monoclinic Ag₈In₈AsTe₇Se₈ (C2); HSEsol; atomic volume: 29.4 A^3/atom
hexagonal ordered GaSe₀.₇₅S₀.₂₅ (P6₃mc); r2SCAN+rVV10; atomic volume: 23.8 A^3/atom
monoclinic TiTe₅ (P2/m); r2SCAN+rVV10; atomic volume: 31.2 A^3/atom
NiC6ON2H4Cl2 (P2/c); r2SCAN+rVV10; atomic volume: 11.4 A^3/atom; vs experiment: volume 11.98 Å³/atom (293 K, diffraction)
Cu2CdSiSe4 (Pmn21); r2SCAN+rVV10; atomic volume: 22.1 A^3/atom
hexagonal antiperovskite Ba₃SbN; r2SCANh; atomic volume: 33.3 A^3/atom
Sr7AgPd24O32 (Im-3); r2SCAN; atomic volume: 12.4 A^3/atom
CaNi3ZnAl (P-6m2); r2SCAN; atomic volume: 14.7 A^3/atom
triclinic VSi₇As₈S₈ (P1); r2SCAN+rVV10; atomic volume: 23.1 A^3/atom
orthorhombic HfBeBi (Cmcm); r2SCAN+rVV10; atomic volume: 20.8 A^3/atom
monoclinic BaCu₂Ga₂ (C2/c); r2SCAN; atomic volume: 21.7 A^3/atom
tetragonal Cs₂ZnSnTe₄ (I4̄2m); r2SCAN; atomic volume: 39.2 A^3/atom
rhombohedral Sr₂₄PaV₁₅O₆₄ (R3m); r2SCAN; atomic volume: 14.3 A^3/atom
tetragonal Rb₂MnV₂O₇ (P4₂/mnm); r2SCAN+U; atomic volume: 18.2 A^3/atom
Hf2Fe3Cu (P63/mmc); r2SCAN; atomic volume: 14.4 A^3/atom
hexagonal Nb₂SiC (P6₃/mmc); r2SCAN; atomic volume: 13.9 A^3/atom